{"formula": "orthorhombic KSCN", "xc": "r²SCAN+rVV10", "bulk elastic modulus [GPa]": 22}
{"formula": "Al1 Mg2 N4 Sb1", "sg": "Pmn2_1", "xc": "HSE06", "E_f [eV per atom]": -0.67}
{"formula": "Ba1 Hf1 N2", "sg": "P4/nmm", "xc": "r²SCAN+rVV10", "cell volume per atom [Å³/atom]": 17.7}
{"formula": "Ca3Bi4", "sg": "Cmcm", "xc": "r2SCAN", "cell volume per atom [Å³/atom]": 32.5}
{"formula": "Fe1 Pd5", "sg": "Cmmm", "xc": "r2SCAN", "shear modulus G [GPa]": 66, "tensile modulus [GPa]": 177}
{"formula": "O4 Ru1 Ta1", "sg": "I4_1md", "case": "share: 10", "xc": "HSE06 with 10% exact exchange", "HSE06 gap at a Fock exchange fraction of 10% [eV]": 0.00}
{"formula": "Al2 Pt3 Sr1", "sg": "P6/mmm", "case": "(10-11) facet", "xc": "r2SCAN", "surface energy [J/m²]": 1.48}
{"formula": "Li5 Nb6 Ni1 O18", "sg": "P1", "xc": "r2SCAN", "ρ [g/cm³]": 4.89, "signed distance to the hull of all other phases (positive above) [meV atom⁻¹]": 40, "atomization energy per atom [eV per atom]": 6.08, "N(EF) [per eV per atom]": 0.18}
{"formula": "Ag2 Hg1 Pb1 Se3 Te1", "sg": "Cm", "xc": "r²SCAN+rVV10", "total magnetic moment per atom [μ_B/atom]": 0.00}
{"formula": "Ca1 H2 O7 P2", "sg": "C2/c", "xc": "r2SCAN", "cell volume per atom [Å³/atom]": 11.9}
{"formula": "In3 Nd2 Rh4", "sg": "C2/m", "case": "(20-1) facet", "xc": "r2SCAN", "surface energy [J/m²]": 1.05}
{"formula": "ordered InTe0.5S2.5", "sg": "P1", "case": "point defect H(i)", "xc": "the study of a defect (r²SCAN+rVV10, against HSE06's band edges)", "ΔHf of the defect at EF = E_VBM + Eg/2 in its most favorable growth limit [eV]": 0.44}
{"formula": "Zr3Bi2Te", "sg": "Cmcm", "xc": "r²SCAN+rVV10", "ρ [g/cm³]": 9.27, "signed distance to the hull of all other phases (positive above) [meV atom⁻¹]": 1, "atomization energy per atom [eV per atom]": 4.95, "N(EF) [per eV per atom]": 0.16}
{"formula": "Al2 Cu2 S3 Te1", "sg": "C2", "xc": "HSE06", "computed electronic band gap [eV]": 2.44}
{"formula": "Sc2H3As3O9", "sg": "Pnma", "xc": "r2SCAN", "ρ [g/cm³]": 3.52, "signed distance to the hull of all other phases (positive above) [meV atom⁻¹]": 243, "atomization energy per atom [eV per atom]": 4.63}
{"formula": "Cr1 F48 In8 P7", "sg": "P1", "xc": "r2SCAN", "E_f [eV per atom]": -2.61}
{"formula": "N8 Sc3 Zr5", "sg": "R-3m", "case": "compare: mixture", "xc": "LDA against the same mixture relaxed again", "ΔE_LDA vs. competing-phase mixture [meV atom⁻¹]": 3}
{"formula": "Sr3GeO", "sg": "Pnma", "case": "Sr vacancy", "xc": "a hydrogen-like model (on r²SCAN+rVV10's band mass)", "remark": "a hydrogen-like estimate", "EA − E_VBM of the defect (DD-RSH-CAM) [eV]": 0.00, "DD-RSH-CAM depth of the defect's deepest level from the nearer band edge [eV]": 0.02}
{"formula": "As1 In3 Se3", "sg": "R3m", "xc": "HSE06", "computed smallest direct band-gap energy Eg,dir [eV]": 1.40, "computed band gap with SOC [eV]": 1.32}
{"formula": "Pd2GaTe", "sg": "P21/c", "xc": "r2SCAN", "cell volume per atom [Å³/atom]": 19.0}
{"formula": "Th5CSb3", "sg": "P63/mcm", "case": "(11-22) surface", "xc": "r2SCAN", "surface energy [J/m²]": 1.09}
{"formula": "Ge3 La3 Ru1", "sg": "Cmcm", "case": "(010) facet", "xc": "r2SCAN", "surface energy [J/m²]": 0.99}
{"formula": "CuAu-ordered GaAs0.5P0.5", "sg": "P-4m2", "xc": "r2SCAN", "cell volume per atom [Å³/atom]": 21.4}
{"formula": "LaMgPd", "sg": "P-62m", "case": "interstitial H", "xc": "r2SCAN", "remark": "in a cell of 18 atoms", "binding energy for single-H insertion [eV]": 0.40, "volume occupied by a single inserted H atom [Å3]": 0.9}
{"formula": "B4 Mo1 Ta2 Ti3", "sg": "P2/m", "case": "(012) facet", "xc": "r2SCAN", "molecular H2O adsorption energy (DFT, r2SCAN) [eV]": -1.17}
{"formula": "Al1 Ga3 Ni9 Tc3", "sg": "P4/mmm", "xc": "r2SCAN", "ρ [g/cm³]": 9.13, "signed distance to the hull of all other phases (positive above) [meV atom⁻¹]": 172, "atomization energy per atom [eV per atom]": 4.69, "N(EF) [per eV per atom]": 0.65}
{"formula": "Cu1 In1 Se4 Zn2", "sg": "I-4", "xc": "r²SCAN+rVV10", "shear modulus G [GPa]": 26, "tensile modulus [GPa]": 70}
{"formula": "TlCu7Ge8O8N8", "sg": "Cm", "xc": "r²SCANh", "cell volume per atom [Å³/atom]": 13.6}
{"formula": "Bi1 Cr8 F48 Mg3", "sg": "P1", "xc": "r²SCAN+U+rVV10", "remark": "the magnetic order is undecided", "largest atomic magnetic moment [μ_B]": 1.48, "μ0M [T]": 0.14, "ferromagnetic stabilization energy relative to the lowest competing magnetic order [meV per magnetic atom]": 1}
{"formula": "Ag1 P1 S3", "sg": "C2/m", "xc": "r²SCAN+rVV10", "cell volume per atom [Å³/atom]": 21.0, "experiment": "volume = 21.13 Å³/atom (diffraction)"}
{"formula": "Zn2GaO2N", "sg": "P63mc", "case": "gap: HSE06, wavelength: 589, thickness: 500", "xc": "r²SCAN with independent particles and HSE06's gap, at long wavelengths", "static refractive index in the independent-particle approximation": 2.05, "Δn(ω→0) in the IPA": 0.011}
{"formula": "As2 Ga2 Sr1", "sg": "P2/m", "xc": "r²SCAN+rVV10", "cell volume per atom [Å³/atom]": 24.1}